Within LDA, Ag₅InSnSb (Pmm2, #25) (-1.5% biaxial strain in the (001) plane) is found to have a V/N of 18.9 Å^3/atom.
Within WC, NiCu3As2 (P-4m2) is found to have a V/N of 13.6 Å^3/atom.
Within MACE-MPA-0 (machine-learned potential), BaSrRuTiO6 (I-4m2) is found to have a V/N of 12.9 Å^3/atom.
K₃PCl₆ (Fm3̄m, #225) was studied in LDA, where its V/N equals 27.0 Å^3/atom.
Ti₆CN₅ (C2/m, #12) (+3% biaxial strain in the (001) plane) was studied in PBE, where its V/N equals 10.1 Å^3/atom.
TaRe (Cmmm, #65) (+1% uniaxial strain along [010]) was studied in PET-OMat-S (machine-learned potential), where its V/N equals 16.5 Å^3/atom.
Within rigid-ion Morse (force field), LiAlSn2O6 (R3) (+1.2% biaxial strain in the (0001) plane) is found to have a V/N of 10.7 Å^3/atom.
Fe₅GeSi₂ (Pbam, #55) was studied in PBE, where its V/N equals 11.2 Å^3/atom.
Ag6AsPS6 (R3) (+2.4% uniaxial strain along [0001]) was studied in PBEsol, where its V/N equals 20.4 Å^3/atom.
Sr₂HfTiO₆ (P4/mmm, #123) (at 9 GPa) was studied in PBE, where its V/N equals 12.6 Å^3/atom.
Within revPBE, cristobalite-type boron arsenate (I4̄, #82) is found to have a V/N of 12.4 Å^3/atom. In experiments on BAsO4 (I-4), the volume is 11.26 Å³/atom (diffraction).
Within PBE+D3(BJ), HAsSe₃ (R3̄, #148) is found to have a V/N of 17.8 Å^3/atom.
1T-HfSe2 (P-3m1) (-0.5% biaxial strain in the (0001) plane) was studied in LDA, where its V/N equals 23.0 Å^3/atom.
ordered Hg₀.₅Zn₀.₅S (P3m1, #156) (+0.8% uniaxial strain along [0001]) was studied in PW91, where its V/N equals 23.1 Å^3/atom.
Ga₂Al₂Sb₃As (Cm, #8) was studied in PBE, where its V/N equals 28.4 Å^3/atom.
B2 ruthenium aluminide (Pm3̄m, #221) was studied in r2SCAN, where its V/N equals 13.3 Å^3/atom. As measured, it has a volume of 13.39 Å³/atom (diffraction).
ordered Hf₀.₁₂₅Ti₀.₈₇₅N (P2/m, #10) (-0.5% biaxial strain in the (100) plane) was studied in LDA, where its V/N equals 9.4 Å^3/atom.
ErNiSi (Pnma) was studied in PBE, where its V/N equals 16.6 Å^3/atom.
RuCo (P3m1, #156) (+0.8% uniaxial strain along [0001]) was studied in PBEsol, where its V/N equals 12.0 Å^3/atom.
ordered CdS₀.₅Se₀.₅ (P4̄m2, #115) was studied in PET-MAD-S 1.6+D3(BJ) (machine-learned potential), where its V/N equals 26.6 Å^3/atom.
Within PET-OMat-S (machine-learned potential), Ni₂Cu₃ (C2/m, #12) is found to have a V/N of 11.3 Å^3/atom.
Within LDA, Sn3Si5C4Ge4 (P3m1) (at 10 GPa) is found to have a V/N of 15.8 Å^3/atom.
Within PBEsol, CsRbZrF6 (P-3m1) (+0.75% uniaxial strain along [1-100]) is found to have a V/N of 18.4 Å^3/atom.
Within r2SCAN, SrCaPbTiO₆ (I4̄, #82) (-2.25% biaxial strain in the (001) plane) is found to have a V/N of 12.5 Å^3/atom.